Simulation summary

| formula | space group | case | measured | theory | remark | result |
|---|---|---|---|---|---|---|
| ordered InZr₀.₅Ti₀.₅ | P4mm | - | - | rev-vdW-DF2 | - | energy of formation -0.05 eV per atom |
| Ca₂V₂O₇ | P1̄ | +1% (001) biaxial strain | unstrained Ca2V2O7 (P-1): band gap 2.67 eV (powder, UV-visible absorption edge) | HSE06 | - | theoretical band gap 4.51 eV |
| ordered Ge₂.₅Si₀.₅N₄ | F4̄3m | +1.5% (111) biaxial strain, out-of-plane dimension fixed | - | r2SCAN | - | energy relative to the unstrained cell 8.992 meV/atom; mean in-plane stress, positive in tension 9.633 GPa |
| HfPd5Zn | P4/mmm | - | - | HSE06 | - | lowest optical phonon at the zone centre (negative if imaginary) 93.41 cm⁻¹ |
| NaAgF₂ | P2₁/m | - | - | PBEsol | - | volume 13.3 Å³ per atom |
| rhombohedral Bi | R-3m | +0.8% biaxial strain in the (11-20) plane | - | r2SCAN | - | density of states within about 0.2 eV of the Fermi level 0.074 states/eV per atom; energy relative to the unstrained cell 0.700 meV/atom; mean in-plane stress, positive in tension 0.398 GPa |
| Sn₅GeAs₆ | Cm | - | - | HSE06+D3(BJ) | - | energy of formation -0.06 eV per atom |
| CaPtN | P4₂/mmc | +4.5% (110) biaxial strain | - | optB88-vdW | - | volume 17.7 Å³ per atom |
| Cd₂NH | R3̄m | - | - | vdW-DF3-opt1 | - | energy of formation 0.54 eV per atom |
| Al₄CO₄ | Cmc2₁ | - | formation enthalpy -2303 kJ/mol (powder, 298.15 K, vapour pressure measurements) | MACE-MPA-0+D3(BJ) (machine-learned potential) | - | energy of formation -2.43 eV per atom |
| NaClF | I4/mmm | - | - | HSE06 | - | theoretical band gap 3.45 eV |
| ZrVSb | I4/mmm | - | - | HSE06 | - | lowest optical phonon at the zone centre (negative if imaginary) 94.24 cm⁻¹ |
| Sc3VRu4 | P4/mmm | - | - | PBEsol | - | elastic constant C33 301.7 GPa; elastic constant C44 63.32 GPa; Poisson's ratio (Hill average) 0.308; longitudinal speed of sound in a polycrystal 5.936 km/s; transverse speed of sound in a polycrystal 3.125 km/s; elastic Debye temperature 420.5 K |
| CaBi₂S₃O | Cm | - | - | WC | doubtful: it includes the strain energy of another functional's geometry | energy of formation -1.07 eV per atom |
| InGa₂N₃ | P3m1 | -1.2% (0001) biaxial strain | InGa2N3 (alloy, P63mc): electron mobility 30 cm²/(V s) (film, doped, 300 nm, 1.7e+19 carriers per cm³, in the basal plane, 295 K, Hall mobility, mid-infrared optical Hall effect) | PBEsol on HSE06 bands+SOC | - | electron mobility at 300 K (mean over directions) 2080 cm²/(V s); electron mobility at 300 K (in the strained plane, on average) 1890 cm²/(V s); electron mobility at 300 K (normal to the strained plane) 2461 cm²/(V s); hole mobility at 300 K (mean over directions) 46.90 cm²/(V s); hole mobility at 300 K (in the strained plane, on average) 64.92 cm²/(V s); hole mobility at 300 K (normal to the strained plane) 10.84 cm²/(V s) |
| BaSrFe2C6 | Fm-3m | on the lattice of BaSrFe2O6 | - | HSE06 | - | net moment 0.74 μB per atom |